Calculated properties

r2SCAN+rVV10 predicts that lanthanum gallium germanide (La2GaGe2) (space group No. 12) has a magnetic moment of 0.00 μB per atom.

Experiment gives GeS (Pnma) a volume of 20.48 Å³/atom (diffraction). optB86b-vdW gives orthorhombic germanium monosulfide a volume of 20.7 Å³ per atom.

HSE06 predicts that copper barium tin selenide (space group No. 152) has a lattice thermal conductivity in its best direction at 300 K by the Boltzmann equation in HSE06 of 0.94 W/(m K).

r2SCAN with the coupling to phonons predicts that titanium aluminum oxide (Ti3Al2O) (space group No. 213) has a Sommerfeld coefficient γ in r2SCAN, with any correction for spin-orbit coupling of 8.66 mJ/(mol K²).

r2SCAN+rVV10 gives the (1 1 2) face of Rb2N2Cl (space group No. 12) a surface energy of 0.28 J/m².

r²SCAN gives Li3Cd2In3 (space group Immm) a volume of 20.5 Å³ per atom.

r2SCAN+rVV10 gives MgPtGa4 (space group Cmcm) a volume of 17.3 Å³ per atom.

r²SCAN gives wurtz-stannite Ag2CdGeS4 a volume of 23.0 Å³ per atom.

r2SCAN+rVV10 gives the (0 1 0) face of K2SiAs2 (space group No. 72) a surface energy of 0.28 J/m².

r²SCAN predicts that RbHfTe2 (space group R-3m) (no spin) has a shear modulus of 22 GPa and a Young's modulus of 55.4 GPa.

the bands' velocities (r2SCAN, with PBEsol's spin-orbit correction) gives TaBSe (space group R-3m) a plasma energy in r2SCAN, with any correction for spin-orbit coupling of 2.50 eV.

r2SCAN+rVV10 predicts that the (2 0 -1) face of cesium indium sulfide (CsIn5S8) (space group No. 12) has a surface energy of 0.41 J/m².

r²SCAN predicts that cerium monosilicide (space group No. 62) has a formation energy of -0.74 eV per atom.

r²SCAN gives CsSbS2 (space group No. 14) a shear modulus of 8 GPa and a Young's modulus of 21 GPa.

In experiments on MgSiAs2 (I-42d), the optical gap is 1.83 eV (at an unstated temperature). an optimally tuned hybrid with spin-orbit coupling gives chalcopyrite magnesium silicon arsenide a theoretical band gap of 1.95 eV.

r2SCAN+rVV10 predicts that the (10-14) face of vanadium molybdenum oxide (V3MoO6) (space group No. 155) has a surface energy of 1.69 J/m².

a Pourbaix diagram (r2SCAN, with tabulated energies of ions and oxides) predicts that iron cobalt silicide (Fe2Co3Si) (space group No. 164) (pH: 7) has a driving force to decompose in water at pH 7 and 1.23 V of 3.84 eV per atom, a share of its atoms other than O and H that dissolve or leave as gas at pH 7 and 1.23 V of 17 % and a volume of the solids with oxygen that it turns into at pH 7 and 1.23 V, over its own of 2.1.

HSE06 predicts that magnesium vanadium oxide (Mg2VO3) (space group No. 164) (temperature: 300) (remark: without scattering by spins) has a lattice thermal conductivity in its best direction at 300 K by the Boltzmann equation in HSE06 of 32.15 W/(m K), a mean lattice thermal conductivity with one isotope of each element at 300 K by the Boltzmann equation in HSE06 of 31.35 W/(m K), a lattice thermal conductivity along a at 300 K by the Boltzmann equation in HSE06 of 32.15 W/(m K), a lattice thermal conductivity along b at 300 K by the Boltzmann equation in HSE06 of 32.15 W/(m K) and a lattice thermal conductivity along c at 300 K by the Boltzmann equation in HSE06 of 23.76 W/(m K).

r²SCAN gives Fe13Co3 (space group Pm-3m) a shear modulus of 90 GPa and a Young's modulus of 234 GPa.

DD-RSH-CAM with spin-orbit coupling gives SrAl2As2O7 (space group R32) a theoretical excess of the least direct gap over the band gap by DD-RSH-CAM of 0.16 eV.

r2SCAN+U predicts that Na4Ni(PO4)2 (space group No. 14) has a density of 2.90 g/cm³ and an energy above competing phases of 24 meV/atom.

HSE06 predicts that aluminum vanadium oxide (Al2VO5) (space group No. 63) has a theoretical least direct gap of 2.27 eV, a density of 3.85 g/cm³ and an energy above competing phases of 27 meV/atom.

r²SCAN gives CsAsTeO6 (space group No. 149) a density of 4.75 g/cm³, an energy above competing phases of -40 meV/atom and a cohesive energy of 3.94 eV/atom.

HSE06 predicts that magnesium zinc selenide (MgZn2Se3) (space group No. 9) has a theoretical band gap of 2.79 eV.

r2SCAN+rVV10 predicts that Li2HgSiTe4 (space group No. 121) has a lattice thermal conductivity in its best direction at 300 K by the Boltzmann equation in r2SCAN of 1.60 W/(m K).

HSE06 with spin-orbit coupling where it matters, averaged at 300 K, over all directions gives In3AsSe2S (space group No. 8) (carriers: holes) a mean hole mass in HSE06 of 0.58 mₑ.

r2SCAN+U gives potassium cobalt oxide (K2CoO2) (space group No. 14) a volume of 19.1 Å³ per atom.

r2SCANh predicts that magnesium beryllium tin phosphide (MgBeSn2P4) (space group No. 82) has a volume of 22.2 Å³ per atom.

r2SCAN+U gives manganese(II) arsenate (space group No. 82) a density of 4.57 g/cm³ and an energy above competing phases of -17 meV/atom.

r2SCANh predicts that Cs2Mo3O10 (space group C2/c) has a theoretical least direct gap of 4.82 eV, a theoretical band gap with spin-orbit coupling of 4.74 eV, a density of 4.07 g/cm³ and an energy above competing phases of -9 meV/atom.

Experimentally, Ge (P43212) has a density of 5880 kg/m³ (γ, tP12, metastable, decompressed from high pressure). Experimentally, Ge (Fd-3m) has a cohesive energy of 3.9 eV per atom (approximate value). r²SCAN predicts that germanium (space group No. 96) has a density of 5.77 g/cm³, an energy above competing phases of 177 meV/atom and a cohesive energy of 3.70 eV/atom.

HSE06 with spin-orbit coupling where it matters, over all directions predicts that Bi2GeO5 (space group Cmc21) has an electron effective mass of 0.56 electron masses.